First-principles data

We ran DFT (LDA) on wurtzite Al0.67Sc0.33N with Hf on 12.5% of the cation sites and compensating vacancies on 4.17% of the cation sites (stress-free, one quasi-random Al24Sc16Hf6N48 cell) (remark: not checked against measurements) and found that its lattice constant a is 3.385 Å and its lattice constant c is 4.636 Å.
We ran DFT (r2SCAN) on Pca2₁ HfO<sub>2</sub> with La on 12.5% and W on 6.25% of the cation sites (relaxed lattice parameters and positions (zero stress), one Hf<sub>26</sub>La<sub>4</sub>W<sub>2</sub>O<sub>64</sub> SQS, no configurational averaging) (remark: not checked against measurements) and found that its lattice constant a is 5.348 Å, its lattice constant b is 5.115 Å and its lattice constant c is 5.139 Å.
When rutile TiO<sub>2</sub> codoped with 1 Al_Ti and 1 F_O per 16 f.u. (most stable of the configurations tested, unstressed, monoclinic Cm, axes as in ideal rutile with a ≤ b) is calculated with DFT (LDA) (remark: not checked against measurements), the lattice constant a is 4.544 Å, the lattice constant b is 4.544 Å, the lattice constant c is 2.916 Å, the volume per formula unit is 30.11 Å³ and the largest deviation of a cell angle from 90° is 0.4 degrees.
When AuBe5-type Cu<sub>5</sub>Lu is calculated with DFT (r2SCAN), the lattice constant a is 6.903 Å. In experiments on it, a = 6.97 Å (powder).
When wz-Al<sub>0.67</sub>Sc<sub>0.33</sub>N with a cation-site Lu concentration of 16.7% (relaxed lattice parameters and positions (zero stress), one Al<sub>24</sub>Sc<sub>16</sub>Lu<sub>8</sub>N<sub>48</sub> SQS, no configurational averaging) is calculated with hybrid DFT (HSE06) (remark: not checked against measurements), the lattice constant a is 3.393 Å and the lattice constant c is 4.978 Å.
We ran DFT (LDA) on perovskite SrTiO3 with 6 Y for Sr and 6 Al for Ti in 8 formula units (one quasi-random cell, stress-free, space group Pm, pseudocubic axes a ≤ b ≤ c) (remark: not checked against measurements) and found that its lattice constant a is 3.696 Å, its lattice constant b is 3.715 Å, its lattice constant c is 3.733 Å, its volume per formula unit is 51.25 Å³, its mean bond angle at the anions that join octahedra is 154.7 degrees and its largest deviation of a cell angle from 90° is 1.1 degrees.
When cerium-doped Hf<sub>0.25</sub>Zr<sub>0.75</sub>O<sub>2</sub> in the polar Pca2_1 phase, Ce on 6.25% of cation sites (relaxed lattice parameters and positions (zero stress), one Zr<sub>23</sub>Hf<sub>7</sub>Ce<sub>2</sub>O<sub>64</sub> SQS, no configurational averaging) is calculated with DFT-PBEsol, the lattice constant a is 5.268 Å, the lattice constant b is 5.070 Å and the lattice constant c is 5.091 Å.
We ran DFT (r2SCAN) on Ga<sub>3</sub>Zr<sub>2</sub> (Fdd2) (c < a < b setting) and found that its lattice constant a is 9.457 Å, its lattice constant b is 13.808 Å and its lattice constant c is 5.498 Å. As measured, it has a = 9.444, b = 13.755, c = 5.497 Å (diffraction, on the paper's own axes).
We ran DFT (LDA) on polar orthorhombic (Pca21) HfO2 with Al on 6.25% of the cation sites and compensating vacancies on 1.56% of the O sites ((001) film at +1% biaxial strain, one quasi-random Hf30Al2O63 cell) (remark: not checked against measurements) and found that its lattice constant a is 5.218 Å, its lattice constant b is 5.008 Å and its lattice constant c is 4.957 Å.
When polar orthorhombic ZrO<sub>2</sub> (space group 29) with cation-site Y at 12.5% and compensating O vacancies on 3.12% of the O sublattice (relaxed lattice parameters and positions (zero stress), one Zr<sub>28</sub>Y<sub>4</sub>O<sub>62</sub> SQS, no configurational averaging) is calculated with DFT-PBEsol (remark: a more distorted form of the stress-free polar phase is lower), the lattice constant a is 5.268 Å, the lattice constant b is 5.090 Å and the lattice constant c is 5.139 Å.
When B-doped layered hexagonal GaN (8.33% of cation sites, layers held flat) (ε<sub>xx</sub> = ε<sub>yy</sub> = +2% referred to the wurtzite phase's (0001) plane, one SQS realization, Ga<sub>44</sub>B<sub>4</sub>N<sub>48</sub>) is calculated with r2SCAN+rVV10 (remark: not checked against measurements), the lattice constant a is 3.188 Å and the lattice constant c is 4.993 Å.
We ran hybrid DFT (HSE06) on wz-AlN with a cation-site Er concentration of 25% (relaxed lattice parameters and positions (zero stress), one Al<sub>36</sub>Er<sub>12</sub>N<sub>48</sub> SQS, no configurational averaging) (remark: not checked against measurements) and found that its lattice constant a is 3.280 Å and its lattice constant c is 5.109 Å.
We ran DFT (LDA) on La,Sc-codoped polar orthorhombic (Pca2_1) Hf<sub>0.5</sub>Zr<sub>0.5</sub>O<sub>2</sub> with La on 3.12% and Sc on 3.12% of the cation sites and compensating vacancies on 1.56% of the O sites (relaxed lattice parameters and positions (zero stress), one Hf<sub>15</sub>Zr<sub>15</sub>LaScO<sub>63</sub> SQS, no configurational averaging) (remark: not checked against measurements) and found that its lattice constant a is 5.204 Å, its lattice constant b is 5.003 Å and its lattice constant c is 5.036 Å.
When wurtzite GaN with Zn on 8.33% of the cation sites and Hf on 8.33% of the cation sites (stress-free, one quasi-random Ga40Zn4Hf4N48 cell) is calculated with r2SCAN+rVV10 (remark: not checked against measurements), the lattice constant a is 3.220 Å and the lattice constant c is 5.191 Å.
We ran RPBE on SnPd<sub>2</sub>Li (Fm-3m) (remark: the lattice has imaginary phonons at 295 K in one or more functionals) and found that its lattice constant a is 6.413 Å. Experimentally, it has a = 6.264 Å (Heusler L21, 300 K, powder XRD).
When a (001) superlattice of rock-salt SrO and BaO (2 and 1 cation planes in turn, stress-free, space group I4/mmm, pseudocubic axes a ≤ b) is calculated with r2SCAN+rVV10 (remark: not checked against measurements), the lattice constant a is 5.289 Å, the lattice constant b is 5.289 Å, the lattice constant c is 5.275 Å and the volume per formula unit is 36.89 Å³.